First-principles data

With PBE+D3(BJ), we obtain for a two-dimensional crystal of InSbTe₃ (R3m) (N = 2 layers) an average nearest-neighbour interatomic distance of 2.980 angstrom, a thickness between the outermost atoms of 16.92 angstrom and a mean interlayer distance of 9.813 angstrom.
Calculations on a (11-20)-oriented surface of Cd₂AsCl (R3m) (4.4 Å thick film) with PBEsol yield an average nearest-neighbour interatomic distance of 2.520 angstrom, an extent of the slab's atomic coordinates along the surface normal of 3.309 angstrom and a closest atom–atom distance of 2.503 angstrom.
With r2SCAN, we obtain for a (0 1 0)-oriented surface of In₃PAsSb (Imm2) (10.9 Å thick film) an electron affinity of 4.04 eV.
With HSEsol, we obtain for Al₄In₂PAs₅ (Pm) a calculated VBM–CBM gap of 1.89 eV.
Calculations on a (0 1 0)-oriented surface of Sr2PbO4-type Cd₂SnO₄ (10.0 Å thick film) with PBE+D3(BJ) yield a calculated smallest direct gap of 0.728 eV.
Calculations on a (10-10)-oriented surface of δ-Ni₂Al₃ (P-3m1) (10.5 Å thick film) with EAM (force field) yield a surface formation energy of 1.95 J m⁻².
With PET-OMAD-S (machine-learned potential), we obtain for a (1 1 0)-oriented surface of zinc-blende CdTe (16.1 Å thick film) a surface formation energy of 0.26 J m⁻².
With PBE, we obtain for the (10-10) surface of Co2NiSi6 (P-3m1) (6.5 Å film) a vacuum work function of 4.68 eV.
Calculations on B₂AsSb (R3m) with LDA yield a volume per atom of 15.3 A^3/atom.
Calculations on a (0001)-oriented surface of La₃Y (P6₃/mmc) (9.0 Å thick film) with optB86b-vdW yield a DOS within ~0.2 eV of EF of 2.529 states/eV per atom.
With r2SCAN, we obtain for a (1 0 0)-oriented surface of PtNiGeSi (P2₁) (14.6 Å thick film) a DOS within ~0.2 eV of EF of 0.425 states/eV per atom.
With vdW-DF-C09, we obtain for R8 Ge (R-3) a DOS within ~0.4 eV of EF of 0.128 states/eV per atom.
With MACE-MPA-0 (machine-learned potential), we obtain for a (0 1 0)-oriented surface of BaScGeSi (Amm2) (4.3 Å thick film) a surface formation energy of 0.95 J m⁻².
With PBEsol, we obtain for Sn substituting for In (Sn_{In}) in SrInAl₂Sb (P3m1) (dopant: Sn, 25%) a lattice parameter a of 4.569 angstrom, a unit cell dimension c of 7.662 angstrom, an avg. dopant–NN distance (4 neighbors) of 2.744 angstrom and a relative change in volume per atom of 0.149 %.
Calculations on a (0 0 1)-oriented surface of θ-Al₂O₃ (22.0 Å thick film) with BLYP (remark: doubtful: it includes the strain energy of another functional's geometry) yield a surface formation energy of 1.47 J m⁻². In the lab, Al2O3 (phase not stated) shows a mean surface energy of 0.905 J/m² (face).
With HSE06@PBE, we obtain for a neutral Y vacancy (V_{Y}) in M'-YTaO₄ (P2/c) (24-atom simulation cell) a calculated largest Eg near the Fermi energy of 3.362 eV, a calculated HOMO-LUMO gap of 1.014 eV, a total magnetization of the cell of 3 μB and a highest spin magnetic moment among all atomic sites of 0.311 μB. Experiment gives YTaO4 (P2/c) an optical gap of 5.1 eV (at an unstated temperature, from absorption and luminescence, on a powder).
With PBE, we obtain for O substituting for P (O_{P}) in ordered AlP₀.₅As₀.₅ (P-4m2) (substituted fraction x = 1/8) (remark: doubtful: the moment doesn't fit the electron count, so bands are partly filled on this k-mesh) a total magnetization of the cell of 0.848 μB and a highest spin magnetic moment among all atomic sites of 0.028 μB.
Calculations on W substituting for Zr (W_{Zr}) in HfZrTi₂N₄ (Pmmm) (substituted fraction x = 1/4) with r2SCAN (remark: doubtful: it includes the strain energy of another functional's geometry) yield a substitution energy of 3.56 eV.
With optB88-vdW, we obtain for Ga₅SbP₃As (P1) a directionally averaged hole effective mass (harmonic mean) of 0.097 m_0.
Calculations on AgIn (P3m1) with PBEsol yield a volume per atom of 20.4 A^3/atom.
With r2SCAN, we obtain for ordered Ge₀.₈₇₅Si₀.₁₂₅ (C2/m) (remark: doubtful: it includes the strain energy of another functional's geometry) a formation enthalpy of 0.01 eV per atom.
With WC, we obtain for In₂NP (P3m1) a DOS within ~0.2 eV of EF of 0.123 states/eV per atom.
Calculations on the (101) surface of Ni2TlS2 (I4/mmm) (10.7 Å film) with PBEsol yield an average nearest-neighbour interatomic distance of 2.320 angstrom, an extent of the slab's atomic coordinates along the surface normal of 9.821 angstrom and a closest atom–atom distance of 2.083 angstrom.
Calculations on Cd2MnS3 (Imm2) with PBEsol yield a lowest q = 0 optical phonon frequency ν_opt (minus sign if imaginary) of 50.68 cm-1.
Calculations on HfTiV2O8 (Pm) with PBE yield a density of 3.650 g/cc, an average nearest-neighbour interatomic distance of 1.828 angstrom, a lattice parameter a of 6.020 angstrom, a b-axis lattice constant of 3.781 angstrom, a unit cell dimension c of 9.125 angstrom and a cell angle beta (conventional cell) of 91.96 °.
Calculations on a (0 0 1)-oriented surface of orthorhombic Ca₂Sn (19.2 Å thick film) with PBE+D3(BJ) yield a calculated VBM–CBM gap of 0.00 eV. As measured, bulk Ca2Sn (Pnma) has a band gap of 0.9 eV (298 K, from conductivity slope or optical absorption edge, not stated which).
Calculations on a two-dimensional crystal of MnBi₂S₄ (R-3m) (N = 2 layers) with WC yield a net magnetization of 0.71 μ_B/atom.
With PBEsol, we obtain for a (1 1 0)-oriented surface of CrTiHfN₃ (I4mm) (4.3 Å thick film) a surface formation energy of 1.41 J m⁻².
Calculations on Fe₃Co₄In (Pmmm) with PBE yield a DOS within ~0.4 eV of EF of 0.608 states/eV per atom, a degree of spin polarisation around EF of -38.77 % and a highest spin magnetic moment among all atomic sites of 2.808 μB.
With r2SCAN, we obtain for PdAu2Cu5 (P4/mmm) a DOS within ~0.4 eV of EF of 0.265 states/eV per atom.
Calculations on a (0 1 0)-oriented surface of Ti₅C₂N₃ (Immm) (6.4 Å thick film) with MACE-MPA-0 (machine-learned potential) yield a surface formation energy of 1.80 J m⁻².
With PBE, we obtain for a (0 1 0)-oriented surface of Ta₂O₅ (Pmmn) (6.6 Å thick film) an ionization potential of 5.61 eV.